DFT results

According to r2SCAN, a neutral titanium vacancy defect (Vac(Ti)) in anti-rutile dititanium nitride (24-site supercell) has an average outward displacement of the defect's nearest neighbors of 0.028 Å and a max. displacement of host atoms of 0.113 Å.
At the PBE level, the (11-20) surface of GaAlPSb (space group R3m) (8.2 Å film) shows an electron affinity of 4.13 eV.
At the r²SCAN+D3(BJ) level, Bi substituting for Se (site 1 of 3) in In4Se3S (space group P3m1) (1 in 12) (remark: doubtful: it includes the strain energy of another functional's geometry) shows an energy of substitution of 2.32 eV.
According to LDA, NaAgF2 (space group Pm) (remark: doubtful: it includes the strain energy of another functional's geometry) has a heat of formation of -1.91 eV atom⁻¹.
At the EAM (force field) level, TaWMo (space group P3m1) shows a volume per atom of 16.4 Å3/atom.
At the PBE level, W2C (space group Pbcn) shows an average DOS within approximately ±0.4 eV of the Fermi level of 0.476 states/eV per atom.
At the LDA level, a nitrogen-on-carbon substitution (N(C)) (site 4 of 4) in TiSi₃C₄ (space group P3m1) (1 of 16 replaced) shows a calculated max. energy gap near EF of 1.006 eV and a calculated HOMO-LUMO gap of 0.000 eV.
According to PBEsol, ordered TiPtSi₀.₂₅Ge₀.₇₅ (space group P4̄3m) has a theoretical density of 9.847 g/cm³, an average nearest-neighbor distance of 2.542 Å, a unit cell dimension a of 5.900 Å, an average distance between Ge and its 4 nearest neighbours of 2.568 Å and an average distance between Si and its 4 nearest neighbours of 2.516 Å.
According to PW91, ZnGeFe₄O₈ (space group F4̄3m) has an average DOS within approximately ±0.4 eV of the Fermi level of 0.398 states/eV per atom, a spin polarization near the Fermi level of -86.04 % and a largest single-site spin moment (m_max) of 3.839 μB.
At the rev-vdW-DF2 level, a two-dimensional structure of α-germanium selenide (thickness of 3 layers) shows a VBM depth below vacuum of 4.71 eV. Experiment gives GeSe (orthorhombic layered, Pnma) an ionisation energy of 5.48 eV (XPS).
According to r²SCAN+D4, cotunnite-type calcium hydride (1 0 0) (space group Pnma) (5.9 Å thick film) has a VBM depth below vacuum of 5.79 eV.
At the PBEsol level, a neutral hydrogen interstitial (Hᵢ) in orthorhombic lithium magnesium nitride (24 atoms per supercell, pure elements as reference) shows a ΔEf of 1.72 eV.
At the SCAN level, a neutral Nb vacancy in A15 Nb3Al (space group Pm-3n) (32-atom cell, Al-rich) (remark: doubtful: it includes the strain energy of another functional's geometry) shows a ΔEf of 2.06 eV.
According to PBE, Ta₂NbC₃ (1 1 0) (space group I4/mmm) (6.7 Å thick film) has an average nearest-neighbor distance of 2.158 Å, a slab thickness between the outermost nuclei of 4.688 Å and a min. internuclear distance of 2.086 Å.
At the LDA level, a two-dimensional structure of ordered InSe₀.₅S₀.₅ (space group P3̄m1) (1 layer thick) (remark: doubtful) shows a VBM depth below vacuum of 6.09 eV.
According to PBE, the (100) surface of Bi2O2S (space group I4/mmm) (7.6 Å film) (remark: doubtful: it includes the strain energy of another functional's geometry) has a surface formation energy of 0.38 J/m^2.
According to PBE+D4, a phosphorus-on-silicon substitution (P(Si)) (next to 2 C) in Si₃C (space group P4̄m2) (8.33% P doping) has an average DOS within approximately ±0.4 eV of the Fermi level of 0.144 states/eV per atom.
At the LDA level, MnP-type nickel monosilicide (0 0 1) (space group Pnma) (5.5 Å thick film) shows a vacuum work function of 4.50 eV. In the lab, NiSi (Pnma) shows a work function of 4.84 eV (approximate value).
According to RPBE, N substituting for O (next to 1 Al, 1 Cd and 2 In) in CdInAlO4 (space group Imma) (1 in 16) has a net spin magnetisation per cell of 1 μB and a largest single-site spin moment (m_max) of 0.608 μB.
According to vdW-DF-cx, the (100) surface of LaAuAl3 (space group I4mm) (4.4 Å film) has a vacuum work function of 3.84 eV.
According to rSCAN, a neutral selenium interstitial (Seᵢ) in Sn₂GeSeTe₂ (space group P3m1) (24 atoms per supercell, pure elements as reference) (remark: doubtful: it includes the strain energy of another functional's geometry) has a ΔEf of 1.41 eV.
According to LDA, gahnite (zinc aluminate) has a heat of formation of -2.99 eV atom⁻¹. Experiment gives ZnAl2O4 (Fd-3m) a formation enthalpy of -2071.1 kJ/mol (cubic, 298 K).
At the PBEsol level, Fe₃GeC (space group Pm3̄m) shows an average DOS within approximately ±0.4 eV of the Fermi level of 0.942 states/eV per atom.
At the PBE level, Ga₃Sc₂AlN₆ (101̄0) (space group P31m) (4.9 Å thick film) shows a VBM depth below vacuum of 4.22 eV.